Compound & Space group & System & measured & Functional & Volume [Å³/atom] \\
\hline
Ca$_{7}$CrO$_{16}$Sr$_{8}$ & P$\bar{1}$ & - & - & r²SCAN0 & 15.2 \\
Co$_{5}$Ge & C2/m & - & - & r²SCAN & 11.2 \\
Al$_{2}$CaGeTb$_{2}$Te$_{8}$ & P2$_{1}$/m & - & - & r²SCAN+rVV10 & 33.8 \\
BCaNNi & P4/nmm & - & - & r²SCAN & 11.7 \\
Al$_{7}$CuGeP$_{8}$S$_{8}$Zn$_{7}$ & Cm & - & - & r²SCANh & 19.8 \\
CoPrSi & P4/nmm & - & - & r²SCAN & 19.4 \\
CoMn$_{2}$ & I4/mmm & - & - & r²SCAN & 12.6 \\
Ba$_{2}$N & P$\bar{3}$m1 & - & Ba2N (R-3m): volume = 35.03 Å³/atom (293 K, diffraction) & r²SCAN+rVV10 & 33.8 \\
LaO$_{6}$SrTaZn & P2$_{1}$ & - & - & HSEsol & 12.5 \\
BiMn$_{3}$ & Pmmn & - & - & r²SCAN & 20.9 \\
Ge$_{5}$N$_{18}$Ti$_{10}$ & Cm & - & - & r²SCAN & 10.7 \\
AlHf$_{3}$NiPt$_{2}$SbSn & Imm2 & - & - & r²SCAN & 20.0 \\
KCa13Sb7 & P4/nmm & - & - & r²SCAN+rVV10 & 32.0 \\
F$_{30}$H$_{11}$LiN$_{6}$Sc$_{12}$ & P1 & - & - & r²SCAN & 12.0 \\
Co$_{2}$MoNbSi$_{2}$ & Pmn2$_{1}$ & - & - & r²SCAN & 12.8 \\
wurtzite MgTe & - & - & volume = 32.42 Å³/atom (diffraction) & r²SCAN+rVV10 & 33.4 \\
Ba8Ta14WTcO48 & C2 & - & - & r²SCAN & 15.6 \\
Li$_{5}$MgNaTe$_{4}$ & Pmmn & - & - & optB86b-vdW & 26.6 \\
Sn$_{2}$Ti & Fddd & - & - & r²SCAN & 22.4 \\
ordered Mg$_{0.5}$Zn$_{0.5}$Ga$_{2}$Te$_{4}$ & P$\bar{4}$ & - & - & r²SCAN & 31.7 \\
Gd$_{8}$O$_{13}$Pb & P2$_{1}$/m & - & - & r²SCAN & 15.0 \\
Be$_{2}$C$_{2}$Ta & P$\bar{3}$m1 & - & - & r²SCAN & 8.6 \\
Ag$_{7}$Bi$_{8}$CsF$_{32}$ & I4/mmm & - & - & PBEsol & 15.5 \\
Dy$_{2}$O$_{7}$Pt$_{2}$ pyrochlore & - & - & - & r²SCAN & 12.0 \\
Fe$_{2}$Sn & R$\bar{3}$m & - & Fe2Sn (P63/mmc): volume = 13.45 Å³/atom (diffraction) & r²SCAN & 15.5 \\
O$_{5}$Sn$_{2}$Zn & Cmcm & - & - & HSE06 & 13.0 \\
As$_{12}$Ga$_{23}$Ge$_{2}$P$_{11}$ & P3m1 & NM calculation & - & HSE06 & 21.8 \\
FInO$_{4}$W & C2/c & - & - & r²SCAN & 16.3 \\
ordered K$_{0.5}$Li$_{0.5}$YGeS$_{3}$ & P$\bar{1}$ & - & - & r²SCAN+rVV10 & 24.2 \\
Y3CoRuAu4Si6 & I-4m2 & - & - & r²SCAN & 17.3 \\
CaGaO$_{6}$SrTa & Pc & - & - & r²SCAN & 11.9 \\
Ca$_{2}$O$_{4}$Ti & Fd$\bar{3}$m & - & - & r²SCAN & 13.4 \\